Simulation summary

## ScAgW2O8 (No. 119), at p = 7.5 GPa
PBEsol results
remark: doubtful
ε(0): 13.0

## Rb2AuBr (No. 225)
PBEsol results
ε(0): 8.4

## Ga2Al2PAs3 (No. 42), under biaxial strain of +1.5% in the (001) plane
r2SCAN results
ε(0): 11.7

## vacancy-ordered double perovskite cesium titanium bromide
r2SCAN results
ε(0): 6.8

## CsKOsO4 (I-4)
r²SCAN+D3(BJ) results
ε(0): 4.6

## SnS2 (tin disulfide) (No. 227), +5.4% shear, axes [001] and [110]
PBEsol results
remark: doubtful
ε(0): 13.8
experimental value: unstrained SnS2 (P-3m1): static permittivity = 6.2 (along c)

## Mg2CdZnSe4 (No. 115), +2% biaxial strain in (110), no Poisson relaxation
PBEsol results
ε(0): 9.3

## Ga4Al2P3As3 (No. 115), uniaxial strain ε = +4.5% along [100]
PBEsol results
remark: doubtful
ε(0): 13.5

## Y2ScInN4 (No. 65), at p = 4 GPa
r2SCAN results
remark: doubtful
ε(0): 71.4

## zinc-blende cadmium sulfide (No. 216), uniaxial strain ε = +2.4% along [111]
LDA results
remark: doubtful
ε(0): 9.9
experimental value: unstrained CdS (P63mc): static permittivity = 9.5 (single crystal, surface-wave substrate)

## Na2LiTl2Br5 (C2/m)
r2SCAN results
ε(0): 18.7

## Be2CuInS4 (No. 121), in the Be2CuGaS4 lattice
r2SCAN results
ε(0): 8.6

## Sr2PtSe (No. 166)
PBEsol results
remark: doubtful
ε(0): 15.2

## AgBC4N4 (silver tetracyanoborate) (No. 215), uniaxial strain ε = +2.25% along [111]
PBEsol results
ε(0): 3.0

## CsBiS2 (R3m)
PBEsol results
ε(0): 36.5

## Rb2KTeF (P4/mmm)
PBEsol results
ε(0): 10.7